How well do first-principles methods describe cubic Laves phase SmRu2?

Volume. Calculations give 18.11 Å³/atom with r2SCAN meta-GGA and 18.42 Å³/atom with DFT (PBE). Experiment gives 18.15 Å³/atom (diffraction) and 18.03 Å³/atom (diffraction).